{"formula": "tantalum monoarsenide", "sg": "P-62m", "xc": "PBEsol", "electronic DOS in a window of about ±0.2 eV centered on the Fermi energy [states/eV per atom]": 0.363, "isotropically averaged Drude plasma energy [eV]": 2.613, "ab-plane unscreened plasma frequency [eV]": 2.664, "c-axis Drude plasma frequency [eV]": 2.507, "orientation-averaged ρλ product [10⁻¹⁶ Ω m²]": 26.23, "in-plane ρ0 × λ (⊥ c) [10⁻¹⁶ Ω m²]": 25.40}
{"formula": "Heusler SnNi2Mg", "xc": "LDA", "electronic DOS in a window of about ±0.2 eV centered on the Fermi energy [states/eV per atom]": 0.466, "⟨vF⟩ [10⁵ m/s]": 6.835}
{"formula": "Al2Ti4CN", "sg": "P-3m1", "xc": "PBE", "electronic DOS in a window of about ±0.2 eV centered on the Fermi energy [states/eV per atom]": 0.465}
{"formula": "D022 niobium trialuminide", "sg": "I4/mmm", "xc": "PBEsol", "electronic DOS in a window of about ±0.2 eV centered on the Fermi energy [states/eV per atom]": 0.133, "G_VRH [GPa]": 110.6, "isotropic Young's modulus in the Voigt–Reuss–Hill (VRH) scheme [GPa]": 260.2, "elastic modulus C11 [GPa]": 258.2, "elastic modulus C12 [GPa]": 101.2, "elastic modulus C13 [GPa]": 50.37}
{"formula": "W2NbC3", "sg": "P-6m2", "xc": "PBEsol", "electronic DOS in a window of about ±0.2 eV centered on the Fermi energy [states/eV per atom]": 0.359, "G_VRH [GPa]": 223.5, "isotropic Young's modulus in the Voigt–Reuss–Hill (VRH) scheme [GPa]": 556.3, "elastic modulus C11 [GPa]": 620.1, "elastic modulus C12 [GPa]": 239.1, "elastic modulus C13 [GPa]": 168.8}
{"formula": "lanthanum hexaboride", "sg": "Pm-3m", "xc": "TPSS", "electronic DOS in a window of about ±0.2 eV centered on the Fermi energy [states/eV per atom]": 0.130}
{"formula": "TaAgCo2", "sg": "P4/mmm", "case": "on the lattice of TaRuCo2", "xc": "LDA", "remark": "doubtful", "electronic DOS in a window of about ±0.2 eV centered on the Fermi energy [states/eV per atom]": 0.286}
{"formula": "AlWHfC", "sg": "P-6m2", "xc": "PBEsol", "electronic DOS in a window of about ±0.2 eV centered on the Fermi energy [states/eV per atom]": 0.527, "G_VRH [GPa]": 117.9, "isotropic Young's modulus in the Voigt–Reuss–Hill (VRH) scheme [GPa]": 291.0, "elastic modulus C11 [GPa]": 332.4, "elastic modulus C12 [GPa]": 97.96, "elastic modulus C13 [GPa]": 120.6}
{"formula": "Ca2Pd2Ag", "sg": "Immm", "xc": "PBEsol", "electronic DOS in a window of about ±0.2 eV centered on the Fermi energy [states/eV per atom]": 0.330, "G_VRH [GPa]": 26.12, "isotropic Young's modulus in the Voigt–Reuss–Hill (VRH) scheme [GPa]": 69.97, "Poisson's ratio from the Hill-averaged bulk and shear moduli": 0.339, "longitudinal wave velocity of the polycrystalline aggregate [km/s]": 4.140, "speed of sound (shear waves, polycrystal) [km/s]": 2.042}
{"formula": "alpha-Ti", "sg": "P63/mmc", "xc": "revPBE", "electronic DOS in a window of about ±0.2 eV centered on the Fermi energy [states/eV per atom]": 1.031, "⟨vF⟩ [10⁵ m/s]": 2.666, "isotropically averaged Drude plasma energy [eV]": 3.942, "ab-plane unscreened plasma frequency [eV]": 3.906, "c-axis Drude plasma frequency [eV]": 4.016, "orientation-averaged ρλ product [10⁻¹⁶ Ω m²]": 11.42, "measured": "plasma energy 2.52 eV (Drude fit by eye to infrared optical constants)"}
{"formula": "Mo2Ti2CN", "sg": "I-4m2", "xc": "r2SCAN", "electronic DOS in a window of about ±0.2 eV centered on the Fermi energy [states/eV per atom]": 0.802, "G_VRH [GPa]": 81.07, "isotropic Young's modulus in the Voigt–Reuss–Hill (VRH) scheme [GPa]": 213.7, "elastic modulus C11 [GPa]": 410.3, "elastic modulus C12 [GPa]": 155.6, "elastic modulus C13 [GPa]": 136.5}
{"formula": "B2 NiAl", "sg": "Pm-3m", "xc": "revPBE+SOC", "electronic DOS in a window of about ±0.2 eV centered on the Fermi energy [states/eV per atom]": 0.419, "⟨vF⟩ [10⁵ m/s]": 6.938}
{"formula": "Mo2NbW", "sg": "P2/m", "case": "constrained to the TaNbMo2 lattice", "xc": "PBEsol", "electronic DOS in a window of about ±0.2 eV centered on the Fermi energy [states/eV per atom]": 0.464, "⟨vF⟩ [10⁵ m/s]": 7.262, "isotropically averaged Drude plasma energy [eV]": 7.108, "orientation-averaged ρλ product [10⁻¹⁶ Ω m²]": 8.752}
{"formula": "NiAs-type CuSn", "xc": "LDA", "electronic DOS in a window of about ±0.2 eV centered on the Fermi energy [states/eV per atom]": 0.301, "⟨vF⟩ [10⁵ m/s]": 11.55, "isotropically averaged Drude plasma energy [eV]": 8.355, "ab-plane unscreened plasma frequency [eV]": 8.683, "c-axis Drude plasma frequency [eV]": 7.657, "orientation-averaged ρλ product [10⁻¹⁶ Ω m²]": 8.854}
{"formula": "CsCl-type AgSc", "case": "uniaxial strain ∥ [001]: +3%", "xc": "PBE", "electronic DOS in a window of about ±0.2 eV centered on the Fermi energy [states/eV per atom]": 0.884, "⟨vF⟩ [10⁵ m/s]": 4.195, "isotropically averaged Drude plasma energy [eV]": 4.841, "ab-plane unscreened plasma frequency [eV]": 4.777, "c-axis Drude plasma frequency [eV]": 4.966, "orientation-averaged ρλ product [10⁻¹⁶ Ω m²]": 10.46}
{"formula": "Mo2CGe", "sg": "P63/mmc", "xc": "PBE", "electronic DOS in a window of about ±0.2 eV centered on the Fermi energy [states/eV per atom]": 0.559}
{"formula": "Cu2RhPt", "sg": "P4mm", "xc": "PBE", "electronic DOS in a window of about ±0.2 eV centered on the Fermi energy [states/eV per atom]": 1.224, "⟨vF⟩ [10⁵ m/s]": 2.731}
{"formula": "rock-salt scandium monoantimonide", "sg": "Fm-3m", "case": "pressure: 4.5 GPa", "xc": "BLYP", "electronic DOS in a window of about ±0.2 eV centered on the Fermi energy [states/eV per atom]": 0.169, "⟨vF⟩ [10⁵ m/s]": 6.351}
{"formula": "TiWN", "sg": "P3m1", "case": "on the lattice of TiWC", "xc": "LDA", "electronic DOS in a window of about ±0.2 eV centered on the Fermi energy [states/eV per atom]": 0.438, "⟨vF⟩ [10⁵ m/s]": 5.249}
{"formula": "WNbCN", "sg": "P3m1", "xc": "revPBE", "electronic DOS in a window of about ±0.2 eV centered on the Fermi energy [states/eV per atom]": 0.260, "⟨vF⟩ [10⁵ m/s]": 3.791}
{"formula": "sodium zinc antimonide", "sg": "P4/nmm", "case": "pressure: 1 GPa", "xc": "PBE+D3(BJ)", "remark": "doubtful: the cell isn't fully relaxed", "electronic DOS in a window of about ±0.2 eV centered on the Fermi energy [states/eV per atom]": 0.079}
{"formula": "L12 Ni3Ge", "sg": "Pm-3m", "case": "at 4 GPa", "xc": "PBE", "remark": "doubtful", "electronic DOS in a window of about ±0.2 eV centered on the Fermi energy [states/eV per atom]": 0.468}
{"formula": "copper", "case": "pressure: 4.5 GPa", "xc": "r2SCAN", "electronic DOS in a window of about ±0.2 eV centered on the Fermi energy [states/eV per atom]": 0.282, "⟨vF⟩ [10⁵ m/s]": 11.47, "isotropically averaged Drude plasma energy [eV]": 9.360, "orientation-averaged ρλ product [10⁻¹⁶ Ω m²]": 6.473, "measured": "Cu (Fm-3m) at ambient pressure: plasma energy 9.04 eV (unscreened Drude value)"}
{"formula": "rock-salt columbium carbide", "xc": "SCAN", "electronic DOS in a window of about ±0.2 eV centered on the Fermi energy [states/eV per atom]": 0.351, "⟨vF⟩ [10⁵ m/s]": 8.528}